We ran BEEF-vdW on CaPb₃Te₄ (Cmmm, no. 65) (remark: doubtful) and found that its orientationally averaged effective hole mass (harmonic average) is 0.159 m_0.
We ran PBEsol+DMFT on BaSrNb2O6 (Fm-3m) (at 10 GPa) and found that its largest local d moment surviving at long times in the paramagnet is 0.159 μ_B, its largest unscreened (instantaneous) d-shell local moment is 1.484 μ_B and its quasiparticle mass enhancement is 1.200.
When Fe₄InTi₆Zn (I4/mmm, no. 139) is calculated with GGA-PBEsol, the compression modulus is 160 GPa.
We ran PBEsol+SOC on ordered YP₀.₂₅Sb₀.₇₅ (Cmmm, no. 65) and found that its DOS within ~0.2 eV of EF is 0.157 states/eV per atom.
When MoNV (P3m1, no. 156) is calculated with WC, the DOS within ~0.2 eV of EF is 0.690 states/eV per atom and the mean magnitude of the group velocity on the Fermi surface is 4.702 10⁵ m/s.
When Cu₂I₄Zn (I4̄2m, no. 121) (+2% uniaxial strain along [100], other dimensions held) is calculated with DD-RSH-CAM, the theoretical min. direct gap is 4.168 eV. In experiments on Cu2I4Zn (I-42m), the band gap is 3.1 eV (film, optical absorption).
We ran HSE on MnNi₅ (Cmmm, no. 65) (+1.12% shear strain between [100] and [010]) and found that its theoretical electronic band gap is 0.0 eV.
We ran HSE on L12 Pd₃Ti (Pm3̄m, no. 221) (+3% uniaxial strain along [111], other dimensions held) (remark: without LO-TO splitting) and found that its highest phonon wavenumber at q = 0 (without LO–TO splitting) is 219 cm-1.
When HfSnS2Se2 (Pm) is calculated with rVV10 (remark: without LO-TO splitting), the highest phonon wavenumber at q = 0 (without LO–TO splitting) is 300 cm-1.
We ran GGA-PBEsol on Ga₂LuN₃ (Imm2, no. 44) and found that its electron effective mass is 0.23 m_0.
We ran HSE on zinc silicon diarsenide (R3m, no. 160) (+2% biaxial strain in the (11-20) plane, other dimensions held) and found that its strain energy is 8.224 meV atom⁻¹ and its direction-averaged in-plane stress σip (positive for tension) is 2.832 GPa.
We ran HISS on As₃BGa₃N (Pmm2, no. 25) and found that its electron effective mass is 0.13 m_0.
We ran Tersoff (force field) on wurtzite beryllia (P6₃mc, no. 186) (+2% uniaxial strain along [1-100], other dimensions held) and found that its strain energy is 4.197 meV atom⁻¹ and its uniaxial tensile stress (negative in compression) is 8.968 GPa.
When Cs₂S₂Se (Cmc2₁, no. 36) is calculated with HSE, the electron effective mass is 0.63 m_0.
We ran r²SCAN on Al₂Co₃Ge₂ (Immm, no. 71) and found that its mean atomic volume is 13 A^3/atom.
We ran HSE on ReTe2 (P-6m2) and found that its DOS within ~0.2 eV of EF is 0.475 states/eV per atom.
When Be2Sn2PAs3 (C2) (+3% biaxial strain in the (001) plane, other dimensions held) is calculated with r²SCAN, the frequency of the lowest Γ-point optical mode (negative values denote imaginary frequencies) is 90.52 cm-1.
We ran PET-OMAD-S (machine-learned potential) on As₄BeMgPb₂ (I4̄, no. 82) and found that its formation energy is 0.0 eV/atom.
When YZn₅ (F4̄3m, no. 216) is calculated with HSE, the DOS within ~0.2 eV of EF is 0.282 states/eV per atom.
We ran HSE on ordered Al₀.₂₅In₀.₇₅Te (Pm3̄m, no. 221) and found that its mean atomic volume is 29 A^3/atom.
When ordered Sn₀.₅Ge₁.₅C₃ (I4̄m2, no. 119) is calculated with HSE, the mean atomic volume is 11 A^3/atom.
We ran AM05 on diindium tritelluride (R3̄c, no. 167) (on the lattice of Sc2Te3) and found that its DOS within ~0.2 eV of EF is 0.092 states/eV per atom.
When L21 InMnPd₂ is calculated with MACE-MPA-0 (machine-learned potential), the frequency of the lowest Γ-point optical mode (negative values denote imaginary frequencies) is 111.4 cm-1.
When InIr₂Ta (I4/mmm, no. 139) is calculated with OFR2, the formation energy is -0.4 eV/atom.